DFT results

In experiments on ZnS (F-43m), the band gap is 3.7 eV (295 K, optical transmission). r2SCAN meta-GGA gives zincblende ZnS [F-43m] a calculated min. direct gap of 2.69 eV. TASK predicts that ordered Mg0.6Hg0.4Se [C2] has a calculated smallest vertical gap minus fundamental gap at the TASK level of 0.00 eV. r2SCAN meta-GGA predicts that TaCoGe [Pnma] has a bulk modulus of 233 GPa. DFT (PBEsol) predicts that Ni2AlGe3 [C222_1] has a shear modulus of 79 GPa and a Young's modulus (Y) of 197 GPa. HSE06 hybrid DFT gives La2W3O12 [C2/c] a net magnetic moment μ of 0.00 μB per atom. a learned potential gives LaCu2Ga2 [I4/mmm] (pair: Cu Ga) a lowest two-atom swap energy from a machine-learned potential (MLIP-relaxed cells, no DFT relaxation) of 0.38 eV and a ΔE of the lowest-energy other atomic arrangement vs. the reference crystal by machine-learning force field (minimal cells, or any cell if clearly more stable than the reference, MLFF-relaxed and not DFT-relaxed) of -7 meV atom⁻¹. the Boltzmann equation for a metal (r²SCAN, scaled by Ziman's formula, with PBEsol's spin-orbit correction) predicts that Ta4Ru [I4/m] has a phonon contribution to the resistivity at 77 K from Ziman's formula with the r2SCAN functional and any spin-orbit coupling (SOC) correction of 2.14 micro-ohm cm. r2SCAN meta-GGA gives Ba3NbAs3O [Pnma] a volume of 32.2 Å^3/atom.